PBEsol predicts that ZrSnS₄ (space group P4̄m2) (remark: doubtful) has a N(E) within ~0.2 eV of E_F of 0.112 states/eV per atom.
LDA predicts that LuIn₂Bi₂As (space group P6̄m2) (pressurized to 0.5 GPa) has a lattice constant a of 4.671 Å, a lattice parameter c of 10.85 Å, a calculated density of 7.273 g/cm^3, a mean distance to the closest neighbouring atom of 2.725 Å, a minimum first-shell distance around As of 2.648 Å and a maximum distance from As to its first-shell neighbors of 2.697 Å.
rigid-ion Morse (force field) gives SrTiO₃ (space group P4mm) (remark: doubtful) an average volume per atom of 12.1 A^3/atom. Experimentally, SrTiO3 (Pm-3m) has a volume of 11.91 Å³/atom (diffraction).
PBE gives PtNiGe₂ (space group Pmn2₁) (uniaxial strain ∥ [010]: -3%, transverse dimensions constant) a N(E) within ~0.2 eV of E_F of 0.328 states/eV per atom.
PBE predicts that BiAl₃O₆ (space group R3) has a formation energy per atom of -2.37 eV per atom.
PBE gives Sc4GaN5 (space group C2/m) a calculated density of 4.726 g/cm^3, a mean distance to the closest neighbouring atom of 2.220 Å, a lattice constant a of 10.46 Å, a unit-cell edge length b of 3.167 Å, a lattice parameter c of 7.738 Å and an angle between the a and c axes of the conventional cell of 118.8 degrees.
PET-OMat-S (machine-learned potential) predicts that W₃GeSi₅ (space group Cm) has an average volume per atom of 14.0 A^3/atom.
LDA gives Sc₃GaAl₄O₁₂ (space group R3) (remark: doubtful: it includes the strain energy of another functional's geometry) a formation energy per atom of -3.60 eV per atom.
RPBE gives HfSe₂ (space group P3̄m1) (lattice parameters set to HfS₂ values) a calculated E_gap of 0.00 eV. When unstrained HfSe2 (P-3m1) is measured, the band gap is 1.13 eV.
Tersoff (force field) gives ordered Ge₀.₁Si₀.₉ (space group R3m) (under biaxial strain of -1.5% in the (0001) plane) an E_strain of 6.137 meV/atom and an average in-plane stress (tensile positive) of -3.285 GPa.
PET-MAD-S 1.6 (machine-learned potential) predicts that Al (space group Fm-3m) (at 4 GPa) has an average volume per atom of 15.3 A^3/atom. When Al (Fm-3m) at ambient pressure is measured, the volume is 16.60 Å³/atom (diffraction).
PBEsol predicts that hexagonal diamond (C) has a calculated E_g (direct) of 4.918 eV. Measurements on C (diamond, Fd-3m) find a smallest direct gap of 7.3 eV.
PBEsol gives rutile SnO₂ (pressurized to 12 GPa) a CBM effective mass of 0.21 mₑ. In experiments on SnO2 (rutile, P42/mnm) at ambient pressure, the electron mass is 0.24 m_e.
PBE predicts that a sheet of VSe2 (on the lattice of VS2) has a WF of 4.88 eV.
PBE predicts that Sm₂Mn₁₇C₂ (space group C2/m) has an average volume per atom of 12.6 A^3/atom.
PET-OMat-S+D3(BJ) (machine-learned potential) predicts that a two-dimensional structure of HfNBr (biaxial strain ε_∥ = +2%) has an E_strain of 10.76 meV/atom and a mean in-plane 2D stress (positive = tensile) of 3.440 N/m.